Calculated properties

Crystal  Symmetry  System  Theory  Volume per atom [A^3/atom]  measured
trigonal RbAg3O2  P-3m1, #164  -  MACE-MPA-0 (machine-learned potential)  25.0  -
monoclinic HfSnS3Se  Cm, #8  -2% equibiaxial strain in (001)  PBE+D3(BJ)  22.4  -
trigonal VZrCN  P3m1, #156  -  SevenNet-0 (machine-learned potential)  11.1  -
GeSi3O8  Pmm2  -  GGA-PBEsol  8.2  -
4H-Ag  -  -  DFT-LDA  16.0  volume 18.04 Å³/atom (diffraction)
InVNAs  P3m1  -  PET-OMat-S (machine-learned potential)  18.0  -
hexagonal AsTe  P63/mmc, #194  wurtzite-type initial configuration  GGA-PBEsol  30.7  -
monoclinic ordered Cd0.5Hg0.5Se  Cm, #8  -  r²SCAN  29.2  -